Computed values

Mn₅O₈ [C2/m, no. 12] | r²SCAN+U | μ_0M_s: 0.00 T | E(lowest non-FM order) − E(FM): -1 meV per magnetic atom
Li₁₁Mn₁₂B₁₂O₃₆ [P1, no. 1] | r²SCAN+U (remark: the magnetic order is undecided) | μ_0M_s: 0.15 T | E(lowest non-FM order) − E(FM): -9 meV per magnetic atom
calcium ferrate(IV) (CaFeO₃) [Pnma, no. 62] | DFT-r2SCAN (remark: the magnetic order is undecided) | μ_0M_s: 0.86 T | absolute spin polarisation at the Fermi level: 2 % | E(lowest non-FM order) − E(FM): 1 meV per magnetic atom
Heusler SnMnRh₂ [Fm3̄m, no. 225] | DFT-r2SCAN | μ_0M_s: 0.96 T | absolute spin polarisation at the Fermi level: 64 % | E(lowest non-FM order) − E(FM): 60 meV per magnetic atom; vs experiment: saturation moment per atom 0.775 μB (Heusler, 5 K)
Gd2Mo2O7 [I41/a] | r²SCAN+U | μ_0M_s: 1.50 T | E(lowest non-FM order) − E(FM): 1 meV per magnetic atom; vs experiment: Gd2Mo2O7 (cubic pyrochlore, Fd-3m): saturation moment per atom 1.436 μB (powder, 2.5 K, magnetisation)
antiperovskite ZnMn₃N | DFT-r2SCAN (remark: the magnetic order is undecided) | μ_0M_s: 0.00 T | absolute spin polarisation at the Fermi level: 0.00 % | E(lowest non-FM order) − E(FM): -1 meV per magnetic atom